DFT results

crystal  space group  experiment  method  result
orthorhombic ordered Zr0.25Ti0.75  Pmm2, orthorhombic  -  r²SCAN  ε′(633 nm) -0.99; imaginary relative permittivity (2nk) at 633 nm 32
SrCd3O4  Cmmm  -  r2SCAN with spin–orbit coupling  SOC-induced valence-band spin splitting 0.00 meV; valence-band spin-splitting coefficient α 0.00 eV Å; SOC-induced conduction-band spin splitting 0.00 meV; k-linear conduction-band spin-splitting coefficient 0.00 eV Å
wolframite-type NiMoO4  P2/c, monoclinic  band gap = 1.7 eV (polycrystal, 295 K, optical reflectance edge)  GW (G₀W₀@r2SCAN)  calculated direct band gap 2.79 eV; calculated energy gap including spin-orbit interaction 2.70 eV; Z_VBM 0.67; Z(CBM) 0.72
triclinic Tl4ZrS4  P-1, triclinic  -  r2SCAN+rVV10  electron DOS mass mde 1.2 m_e; Nc at 300 K 3.2e+19 per cm³; splitting between the lowest and second-lowest conduction bands 0.14 eV; effective mass of holes 1.8 m_e; hole density-of-states effective mass 3.1 m_e; effective density of states in the valence band at 300 K 1.3e+20 per cm³
tetragonal Ca2Rh3PtSi4  P-4m2, tetragonal  -  r²SCAN  density of states at the Fermi level 0.56 per eV per atom
tetragonal Sr2Pd4InSi3  P-4m2, tetragonal  -  r²SCAN  ε′(633 nm) -11; imaginary relative permittivity (2nk) at 633 nm 15
rhombohedral Cs4SrCl6  R-3c, rhombohedral  -  r2SCAN+rVV10  E_form -2.50 eV per atom
tetragonal VCo8  I4/mmm, tetragonal  -  r²SCAN  absorption cross section per particle volume (C_abs/V) for a small sphere immersed in water, 400 to 700 nm 11 μm²/μm³; absorption cross section per particle volume (C_abs/V) for a small sphere immersed in water, 700 to 1350 nm 3.4 μm²/μm³
trigonal Cs3NaCr2Cl9  P-3m1, trigonal  -  r2SCAN+U+rVV10  E_hull 23 meV per atom; D_calc 3.58 g/cc
monoclinic RaUBr6  Cc, monoclinic  -  r2SCAN+rVV10  E_form -1.90 eV per atom
Ba2Mg4InGe3  P-4m2  -  r²SCAN  unscreened Drude plasma frequency ħω_p 3.67 eV; minimum Drude plasma frequency over polarization directions 0.86 eV; lowest plasmon energy ħω_pl 11.63 eV; total solar absorptance of an opaque surface 51 %; T_lum (film thickness 10 nm) 28 %; width of the hyperbolic region 0.19 eV
ThCr2Si2-type KNi2Se2  I4/mmm, tetragonal  band gap = 0 eV (metallic, no gap)  r²SCAN  calculated energy band gap 0.00 eV
monoclinic Fe4(C2O4)(PO4)2·2H2O  P21/c, monoclinic  -  r2SCAN+U+rVV10  occupation n_3p per P atom 1.0; centre of gravity of the occupied P 3p states with respect to the top of the valence band -6.88 eV; occupation n_2p per O atom 5.0; centre of gravity of the occupied O 2p states with respect to the top of the valence band -4.99 eV
CuCoCl3  C2/m  -  r2SCAN+U+rVV10 shifted to the HSE06 gap  static index of refraction (electronic only) 1.90; electronic dielectric constant 3.62; refractive index at 589 nm 2.00; static electronic birefringence 0.128; optical birefringence at 589 nm 0.195; V-number 8.6
triclinic Hg3MoSe2F6  P-1, triclinic  -  r2SCAN+U  abs(m_spin) on Mo (SOC) 1.09 μ_B; net spin moment with SOC 2.00 μB per formula unit
cubic HfZrMoCu  F-43m, cubic  -  r²SCAN  occupation n_5d per Hf atom 3.0; band center ε_5d − EF of occupied Hf states -2.05 eV; occupation n_4d per Zr atom 3.1; band center ε_4d − EF of occupied Zr states -2.08 eV; occupation n_4d per Mo atom 5.6; band center ε_4d − EF of occupied Mo states -1.57 eV
monoclinic Cs2SnI4Br2  C2/m, monoclinic  -  r2SCAN+rVV10 shifted to the HSE06 gap  calculated energy difference ΔE (absorption onset minus band gap) 0.58 eV; optical absorption edge at 10 μm⁻¹ (direct transitions only) 4.84 eV; direct absorption coefficient at 589 nm 5.1 per μm; maximum theoretical PV efficiency for a 0.5-micrometer-thick absorber (direct absorption only) 16.7 %
tetragonal SrPdPtSn2  P4/nmm, tetragonal  -  r²SCAN  D_calc 8.95 g/cc
orthorhombic MgCuAl  Cmcm, orthorhombic  -  r²SCAN  interband imaginary permittivity ε″ at 0.5 eV 50; interband imaginary permittivity ε″ at 0.75 eV 40; interband imaginary permittivity ε″ at 1 eV 30; interband imaginary permittivity ε″ at 1.25 eV 33; interband imaginary permittivity ε″ at 1.5 eV 33; interband imaginary permittivity ε″ at 2 eV 29
CrNiIr2  I4/mmm  -  r²SCAN  E_form -0.11 eV per atom
tetragonal CaMg2Ag2  I4/mmm, tetragonal  -  r²SCAN  average volume of calcium atoms by Bader partitioning 16.1 Å3; average volume of magnesium atoms by Bader partitioning 9.0 Å3; average volume of silver atoms by Bader partitioning 41.1 Å3
LiNbO3-type ZnGeO3  R3c  -  GW (G₀W₀@r2SCAN)  calculated energy band gap 4.19 eV
orthorhombic NbPt4  Imma, orthorhombic  -  r²SCAN  cell volume per atom 15.9 A^3/atom
tetragonal VMoFe2  P4/mmm, tetragonal  -  r²SCAN  magnetic moment per atom 0.82 Bohr magnetons per atom
orthorhombic VCrCoPt  Pmmm, orthorhombic  -  r²SCAN  abs(m_spin) on V (SOC) 1.47 μ_B; abs(m_spin) on Cr (SOC) 2.77 μ_B; abs(m_spin) on Co (SOC) 1.44 μ_B; net spin moment with SOC 2.69 μB per formula unit
orthorhombic BaAgAu3  Cmcm, orthorhombic  -  r²SCAN  product of resistivity and electron mean free path along the least favourable axis 102 ×10⁻¹⁶ Ω m²
Y5Sn3S  P63/mcm  -  r²SCAN  shortest Y–S bond length 2.77 Å; shortest Y–Sn bond length 3.14 Å
trigonal PaNpVO6  P-31c, trigonal  -  r²SCAN  effective density of states in the valence band at 300 K 1.5e+20 per cm³; separation of the two highest valence bands in the VBM spin channel 0.00 eV; splitting between the highest spin-up and highest spin-down valence states 2.03 eV
orthorhombic ZrW6Mo5  Immm, orthorhombic  -  r²SCAN  occupation n_4d per Zr atom 3.3; band center ε_4d − EF of occupied Zr states -2.38 eV; occupation n_5d per W atom 4.8; band center ε_5d − EF of occupied W states -2.72 eV; occupation n_4d per Mo atom 5.2; band center ε_4d − EF of occupied Mo states -2.86 eV
SrIn2Te2Se2  Cccm  -  r2SCAN+rVV10  ⟨q_Bader⟩(Sr) 1.54 e; ⟨q_Bader⟩(In) 0.98 e; ⟨q_Bader⟩(Te) -0.81 e; ⟨q_Bader⟩(Se) -0.94 e
BaAg2U2S7  I4/mmm  -  r2SCAN+rVV10  E_form -1.37 eV per atom
triclinic C12H18BrN4O3Re  P-1, triclinic  -  r2SCAN+rVV10  electric field gradient (EFG) Vzz at rhenium nuclei -4.61 ×10²¹ V/m²; electric field gradient asymmetry η at the rhenium nucleus 0.87; absolute value of eQV_zz/h at the rhenium nucleus 216 MHz; frequency of the uppermost Re NQR line 58.4 MHz; electric field gradient (EFG) Vzz at bromine nuclei 4.87 ×10²¹ V/m²; electric field gradient asymmetry η at the bromine nucleus 0.73